DFT (r2SCAN) gives BaLa2TiO6 (R3) an elastic stiffness constant C13 of 61.13 GPa, an elastic stiffness constant C33 of 90.55 GPa, an elastic stiffness constant C44 of 29.22 GPa, a ν_H of 0.343, a longitudinal sound velocity v_l (polycrystalline) of 4.946 km s⁻¹ and a transverse elastic wave velocity in the polycrystal of 2.419 km s⁻¹.
DFT (r2SCAN) gives GaAlPSb (P3m1) a lowest zone-center optical phonon frequency (negative if imaginary) of 71.90 1/cm, a lattice thermal conductivity at 300 K, averaged over x, y and z of 32.36 W/m-K, an in-plane (⊥ c) lattice thermal conductivity at 300 K of 36.72 W/m-K, a c-axis lattice thermal conductivity at 300 K of 23.62 W/m-K and a mean phonon thermal conductivity κ_ph at 300 K, excluding phonon-isotope scattering of 33.12 W/m-K.
DFT (PBEsol) predicts that Ca6Ni3PdRh2 (Immm) has a mean atomic volume of 19 Å3/atom.
r2SCAN+SOC gives CuPtF6 (R-3) a mean density of states in a window of roughly ±0.2 eV centred on E_F of 0.650 states/eV per atom, a max. atomic spin moment m_s of 0.768 μB and a maximum absolute local orbital moment of 0.069 μB.
hybrid DFT (HSE06) gives Hf2W2N3 (Imm2) (remark: doubtful: it includes the strain energy of another functional's geometry) a formation energy from the elements of -0.8 eV/atom.
vdW-DF3-opt2 predicts that β-Al2TiO5 (Cmcm) (-2% uniaxial strain along [001]) has a calculated lowest direct band-gap energy E_dir of 3.220 eV.
SevenNet-l3i5 (machine-learned potential) predicts that Fe3NiB2 (Fmm2) has a formation energy from the elements of -0.3 eV/atom.
vdW-DF3-opt1 predicts that Ti2S2SeTe (P3m1) has a mean atomic volume of 21 Å3/atom.
PET-OMAD-S+D3(BJ) (machine-learned potential) gives MgGa2SnN4 (I-42m) a lowest zone-center optical phonon frequency (negative if imaginary) of 166.3 1/cm.
DFT (r2SCAN) gives CaAg2GeS4 (I222) (+0.75% uniaxial strain along [100]) a calculated lowest direct band-gap energy E_dir of 0.914 eV.
vdW-DF-cx predicts that nickel dioxide (NiO2) (P63mc) ((0001) plane strained biaxially by -1.5%) (remark: doubtful: it relaxed to a cell whose proportions differ from the given one's by over 8%) has a mean atomic volume of 9 Å3/atom.
DFT (PBEsol) predicts that Sc4SSe5 (C2/m) has a mean density of states in a window of roughly ±0.2 eV centred on E_F of 0.153 states/eV per atom.
DD-RSH-CAM gives GaAl3N4 (P-43m) (at 5 GPa) a calculated lowest direct band-gap energy E_dir of 5.465 eV. When Al0.75Ga0.25N (alloy, wurtzite, P63mc) is measured, the band gap is 5.25 eV (film, 300 K, deep-UV photoluminescence).
DFT-LDA predicts that NaH2N (P-421m) has a mean atomic volume of 9 Å3/atom. In experiments on NaH2N (Fddd), the volume is 11.79 Å³/atom (diffraction).
hybrid DFT (HSE06) gives Sc6Ni2RuIr3 (C2/m) a formation energy from the elements of -0.9 eV/atom.
hybrid DFT (HSE06) predicts that hafnium diselenide (HfSe2) (Pnma) has a calculated lowest direct band-gap energy E_dir of 0.840 eV. Measurements on HfSe2 (1T, P-3m1) find a smallest direct gap of 2.02 eV (reflectivity).
DFT (PBEsol) predicts that Y2PtAg (P4/mmm) has an elastic stiffness constant C13 of 76.35 GPa, an elastic stiffness constant C33 of 121.4 GPa, an elastic stiffness constant C44 of 36.81 GPa, a polarization-averaged intraband plasma energy of 5.697 eV, a free-carrier plasma energy in the ab plane of 5.760 eV and a Drude plasma energy ħω_p along the c axis of 5.568 eV.
N12 predicts that LaAg2Zn (R-3m) has a calculated band gap E_g of 0.0 eV.
r2SCAN+rVV10 predicts that InIBr2 (Cm) (remark: doubtful) has a directionally averaged hole effective mass (harmonic mean) of 1.249 m0.
DFT (PBEsol) predicts that RuPt2 (I4/mmm) has a mean atomic volume of 15 Å3/atom.
DFT-LDA gives TiPd5P (P4/mmm) a mean density of states in a window of roughly ±0.2 eV centred on E_F of 0.580 states/eV per atom.
HSE12s gives β-tin (-2.4% uniaxial strain parallel to [100]) a lowest zone-center optical phonon frequency (negative if imaginary) of 49.87 1/cm.
HSE06+D3(BJ) predicts that titanium diselenide (TiSe2) (P63mc) ((0001) plane strained biaxially by +0.8%) has a mean atomic volume of 21 Å3/atom. In the lab, unstrained TiSe2 (P-3m1) shows a volume of 21.60 Å³/atom (diffraction).
DFT (PBEsol) predicts that strontium stannate (SrSnO3) (Imma) has a mean atomic volume of 13 Å3/atom. Measurements on SrSnO3 (Pnma) find a volume of 13.13 Å³/atom (diffraction).